How well do first-principles methods describe KHg (P-1)?

Band gap
- calculated, DFT-PBE: 0.00 eV
- calculated, DFT-r2SCAN: 0.00 eV
- calculated, DFT-PBEsol: 0.00 eV
- expt.: 0 eV (a metal, no gap)

Density
- calculated, DFT-PBEsol: 5.554 g/cm³
- calculated, DFT-r2SCAN: 5.32 g/cm³
- expt.: 5.41 g/cm³ (KHg type, triclinic, X-ray density, calculated from measured cell)
- expt.: 5.47 g/cm³ (KHg type, triclinic)

Formation energy
- calculated, DFT-r2SCAN: -0.266 eV/atom
- expt.: -54.4 kJ/mol, or -0.282 eV/atom (formation enthalpy)
- expt.: -56.1 kJ/mol, or -0.291 eV/atom (formation enthalpy)

Volume
- calculated, DFT-r2SCAN: 37.41 Å³/atom
- calculated, MACE-MPA-0 (machine-learned potential): 39.83 Å³/atom
- calculated, DFT-PBEsol: 35.83 Å³/atom
- expt.: 36.73 Å³/atom (diffraction)